Calculated properties

Formula  Space group  Case  experimental value  Functional  V/N [Å^3/atom]
In₄SeS₃  P1, No. 1  -  -  PBE+D3(BJ)  24
Ge₂SiN₄  P2₁/m, No. 11  +1% uniaxial strain along [100]  -  SevenNet-l3i5 (machine-learned potential)  12
IrCoCu4Al6  P2/m  at 8 GPa  -  CHGNet 0.3.0 (machine-learned potential)  13
Zr₃Fe₆Sn₂C  P-3m1, No. 164  -  -  GGA-PBEsol  14
PbBiO₂Cl  Cmcm, No. 63  -  volume = 19.49 Å³/atom (diffraction)  PET-MAD-S 1.6 (machine-learned potential)  20
PbAl2  Immm  -  -  GGA-PBE  23
Hg₄GeS₆  Cc, No. 9  -  -  PET-OMAD-S+D3(BJ) (machine-learned potential)  22
Pt₅PdGe₂Si  Amm2, No. 38  +2.4% biaxial strain in the (001) plane  -  GGA-PBEsol  15
Hf2TiNb2N5  I4mm  -  -  GGA-PBE  11
Bi₂S₃  R-3m, No. 166  -  Bi2S3 (Pnma): volume = 25.36 Å³/atom (diffraction)  PET-OMat-S+D3(BJ) (machine-learned potential)  26
Cu₃TaAs₂I₂  Cmm2, No. 35  -1.5% biaxial strain in the (010) plane  -  PET-MAD-S 1.6 (machine-learned potential)  25
BiSbS₃  C2/m, No. 12  -  -  LDA  23
tetragonal WSi₂  -  -  volume = 13.48 Å³/atom (diffraction)  GGA-PBE  14
BiI  P6₃/mmc, No. 194  -  BiI (C2/m): volume = 39.78 Å³/atom (diffraction)  r2SCAN+rVV10  46
Mg₃CuO₄  Pm-3m, No. 221  -  -  r²SCAN  9
GaAlP₂  Pmc2₁, No. 26  -  -  MACE-MPA-0 (machine-learned potential)  21
HgZnSiS₄  I-4, No. 82  -  -  PET-OMAD-S (machine-learned potential)  22
TiW₂Se₆  R-3, No. 148  -  -  LDA  19
SnGe  Pmma  -  -  PBE+D3(BJ)  29
tetragonal HfO₂  -  -2.4% biaxial strain in the (001) plane  unstrained HfO2 (P21/c): volume = 11.53 Å³/atom (diffraction)  GGA-PBEsol  10
SbInSe₂Te  R3m, No. 160  -  -  SevenNet-0+D3(BJ) (machine-learned potential)  27
GeSb₂Se₂Te₂  I-4m2, No. 119  -  -  r²SCAN  29
SnGeS₂  P4mm, No. 99  -  -  rVV10  25
Ti  Im-3m  -  volume = 17.68 Å³/atom (298 K, diffraction)  revPBE  18